DFT results

At the r2SCAN level, LaNi4Si (Cmmm) shows a cell volume per atom of 14 Å3/atom.

According to r2SCAN, CaNi2Al2 (#139) has a cell volume per atom of 17 Å3/atom.

According to r2SCAN, BaCr2Se2 (#139) has a formation energy from the elements of -1.1 eV/atom.

According to HSE06, AgInAl2Te5 (#1) has a computed VBM–CBM gap of 1.9 eV.

According to HSEsol, Ba2SbI (#225) has a formation energy from the elements of -1.5 eV/atom.

According to r2SCAN, LaIr3PtBe4 (P4/nmm) has a bulk modulus of 160 GPa.

At the r²SCAN+rVV10 level, Hg3Au2S4 (#2) shows a cell volume per atom of 26 Å3/atom.

According to r2SCAN, K2ZnSn (#63) has a computed smallest valence-to-conduction band separation at the same k-point of 0.76 eV.

At the r²SCAN+U level, K2Ra2V3F12 (#156) (remark: the magnetic order is undecided) shows a net spin moment of 0.2 μB/atom.

According to r2SCAN, Zr2In3 (#83) has a shear modulus μ of 54 GPa and a Young's modulus of elasticity of 136 GPa.

At the r2SCAN level, L21 Co2TaAl shows a largest atom-resolved magnetic moment of 1.18 Bohr magnetons, a saturation magnetic polarisation Js of 0.45 T, a spin polarization ratio at the Fermi energy (absolute value) of 100 % and an energy change from FM to the most stable non-FM ordering of 131 meV per magnetic atom. Measurements on Co2TaAl (Fm-3m) find an ordered moment of 0.75 μB (for Co) and a saturation moment per atom of 0.375 μB.

According to r2SCAN, KNi2Te2 (I4/mmm) (remark: the magnetic order is undecided) has a largest atom-resolved magnetic moment of 0.66 Bohr magnetons, a saturation magnetic polarisation Js of 0.00 T, a spin polarization ratio at the Fermi energy (absolute value) of 0.0 % and an energy change from FM to the most stable non-FM ordering of -1 meV per magnetic atom.

According to r²SCAN+rVV10, Cs3Gd2Cl9 (#164) has a formation energy from the elements of -2.6 eV/atom.

According to r2SCAN, CoPdSb4 (#10) has a bulk modulus of 100 GPa.

At the r2SCAN level, LiVO3 (#15) shows a cell volume per atom of 10 Å3/atom.

According to r2SCAN, KNa2Sb (#225) has a high-frequency dielectric constant ε∞ (r2SCAN) of 6.75.

At the r²SCAN+U level, VO2 (#4) shows a largest atom-resolved magnetic moment of 0.96 Bohr magnetons, a saturation magnetic polarisation Js of 0.40 T and an energy change from FM to the most stable non-FM ordering of 17.3 meV per magnetic atom.

At the r²SCAN+rVV10 level, VOBr (#59) shows a cell volume per atom of 18 Å3/atom. In experiments on it, the volume is 17.92 Å³/atom (diffraction).

According to r²SCAN+rVV10, CoVOF6 (#1) has a largest atom-resolved magnetic moment of 3.05 Bohr magnetons, a saturation magnetic polarisation Js of 0.00 T and an energy change from FM to the most stable non-FM ordering of -62 meV per magnetic atom.

At the PBE level, DyPt3B2 (#191) (remark: 4f moments left out) shows a net spin moment of 0.0 μB/atom.

At the r2SCAN level, CsMgAuSe2 (#67) shows a cell volume per atom of 30 Å3/atom.

According to r²SCAN+U, Ca4NiO5 (#166) has a cell volume per atom of 13 Å3/atom.

At the r2SCAN level, CoSbTe (Pmn21) shows a formation energy from the elements of -0.2 eV/atom.

At the r2SCAN level, PrCo2Ni3 (#51) (remark: 4f moments left out) shows a net spin moment of 0.7 μB/atom.

According to r2SCAN, LiBiHf2O6 (Pmc21) has a formation energy from the elements of -2.9 eV/atom.

According to r²SCAN+rVV10, Bi2TeSe2 (P-3m1) has a net spin moment of 0.0 μB/atom.

According to r2SCAN, BaMg2O3 (#139) has a cell volume per atom of 13 Å3/atom.

According to r2SCAN, Ac2AgSn (#225) has a ρ_calc of 8.60 g/cm³ and a cohesive energy of 3.82 eV/atom.

At the r²SCAN+U level, Pb2FeReO6 (#139) shows a net spin moment of 0.3 μB/atom.

At the r2SCAN level, CsFeCoAs2 (P4/nmm) shows a formation energy from the elements of -0.4 eV/atom.

At the r2SCAN level, K3NbO2(O2)2 (P-42m) shows a net spin moment of 0.0 μB/atom.

At the r2SCAN level, SrNi2Si4 (#139) shows a formation energy from the elements of -0.3 eV/atom.